DFT (PBEsol) predicts that Ba2CuO3 in Immm has a calculated band gap of 0.00 eV.
HSE06 hybrid DFT gives Mg2HgAs2 (magnesium mercury arsenide) in P3m1 a calculated band gap of 0.40 eV.
HSE06 hybrid DFT gives Cs2SrMgH6 (cesium strontium magnesium hydride) in Fm-3m a calculated band gap of 4.05 eV.
HSE06 hybrid DFT gives Cu5Ti2I13 in P1 a calculated band gap of 1.06 eV.
r²SCANh gives SrCa2Bi2 in Cmc21 a calculated band gap of 0.95 eV.
r²SCAN+rVV10 gives K3Cu3As2 in R-3m a calculated band gap of 1.36 eV.
DFT (PBE) gives CaFeO3 in Pnma a calculated band gap of 0.00 eV.
r2SCAN meta-GGA gives α-PtTi a calculated band gap of 0.00 eV.
r²SCAN+rVV10 predicts that Eu3Ge5 (europium germanide) in P-62m has a calculated band gap of 0.00 eV.
r2SCAN meta-GGA predicts that NaMnP in Pnma has a calculated band gap of 1.24 eV.
HSE06 hybrid DFT gives cubic perovskite MnTlCl3 in Pm-3m a calculated band gap of 5.03 eV.
r2SCAN meta-GGA gives Fe4Co11Cu intermetallic in P-43m a calculated band gap of 0.00 eV.
DFT (PBE) gives LiSc2Al3 intermetallic in R-3m a calculated band gap of 0.00 eV.
r2SCAN meta-GGA gives O3-VNaS2 a calculated band gap of 0.28 eV.
r2SCAN meta-GGA predicts that Ag7GeO4 in F-43m has a calculated band gap of 0.00 eV.
r2SCAN meta-GGA predicts that AgB5S8 in P-42m has a calculated band gap of 1.14 eV.
r²SCAN+U predicts that Na2Mn2Cl7 (sodium manganese chloride) in C2/m has a calculated band gap of 0.29 eV.
DD-r²SCANH with spin-orbit coupling predicts that Zn2SiO4 in R-3 has a calculated band gap of 6.74 eV. Experimentally, it has a band gap of 5.4 eV (willemite).
r2SCAN meta-GGA predicts that YMnZn in P-62m has a calculated band gap of 0.00 eV.
HSE06 hybrid DFT gives Cu2WO4 (copper tungsten oxide) in P2/c a calculated band gap of 2.51 eV. Measurements on Cu2WO4 (P1) find a band gap of 1.97 eV (powder, diffuse reflectance).
DFT (PBE) gives Na2ZnH4 (sodium zinc hydride) in Pmn2_1 a calculated band gap of 4.31 eV.
r2SCAN meta-GGA gives Co2WGa intermetallic in Fm-3m a calculated band gap of 0.00 eV.
DFT (PBE) gives LaCuSi (lanthanum copper silicide) in P6_3/mmc a calculated band gap of 0.00 eV.
r2SCAN meta-GGA predicts that LiYbAs in P-62m (no spin) has a calculated band gap of 0.00 eV.
DFT (PBE) gives Fe3P (iron phosphide) in Pnma a calculated band gap of 0.00 eV.
DD-r²SCANH with spin-orbit coupling gives Ag2WSe4 in I-42m a calculated band gap of 1.87 eV.
r2SCAN meta-GGA gives Ba2MgIrO6 (barium magnesium iridium oxide) in Fm-3m a calculated band gap of 0.47 eV.
an optimally tuned hybrid with spin-orbit coupling gives spinel Sc2MgSe4 in Fd-3m a calculated band gap of 2.47 eV. Measurements on it find an optical gap of 2.3 eV (a weak edge, below a stronger one near 2.8 eV, at 295 K, from a Tauc plot of absorption, on a powder).
DD-r²SCANH predicts that LiSiBO4 in I-4 has a calculated band gap of 11.03 eV.
HSE06 hybrid DFT gives Na2HgF4 in Cmmm a calculated band gap of 4.25 eV.
HSE06 hybrid DFT gives Tl2MgThS4 (thallium magnesium thorium sulfide) in C2/c a calculated band gap of 2.13 eV.
r2SCAN meta-GGA predicts that orthorhombic BaSi2 in Pnma has a calculated band gap of 1.03 eV. As measured, it has a band gap of 1.3 eV.